SnTe2 [P63mc, #186] was studied in MACE-MPA-0 (machine-learned potential), where its atomic volume equals 31.5 Å^3/atom. RhAlK2SeS3 [Cm, #8] (1 + 1 superlattice) was studied in DFT-r2SCAN, where its atomic volume equals 21.1 Å^3/atom. BiAl2Rb2AsH2 [Pm, #6] (3 + 3 superlattice) was studied in DFT-PBEsol, where its atomic volume equals 25.5 Å^3/atom. InAgSeS [R-3m, #166] (2 + 2 superlattice) was studied in PET-OMat-S (machine-learned potential), where its atomic volume equals 21.6 Å^3/atom. Within DFT-r2SCAN, Pt2Rh [I4/mmm, #139] is found to have an atomic volume of 14.8 Å^3/atom. TaSe2 [R-3m] was studied in rev-vdW-DF2, where its atomic volume equals 22.0 Å^3/atom. In experiments on TaSe2 (P63/mmc), the volume is 21.58 Å³/atom (diffraction). Within SevenNet-l3i5 (machine-learned potential), rock-salt NbC [Fm-3m] is found to have an atomic volume of 11.4 Å^3/atom. In the lab, it shows a volume of 11.16 Å³/atom (diffraction). CoLaGeP [P4/nmm, #129] was studied in PET-OMat-S (machine-learned potential), where its atomic volume equals 19.8 Å^3/atom.